Formula	Space group	System	Theory	V/N [A^3/atom]	experiment
Sn2ReMoS8	#156	-	optB88-vdW	20.6	-
Rb2SeCl6	#225	-	PET-MAD-S 1.6 (machine-learned potential)	28.4	volume = 27.59 Å³/atom (diffraction)
Nb2Ru	#123	-	hybrid DFT (HSE06)	16.3	-
MgZn2SeTe2	#156	ε_[0001] = +1.2%, uniaxial	revTPSS	28.1	-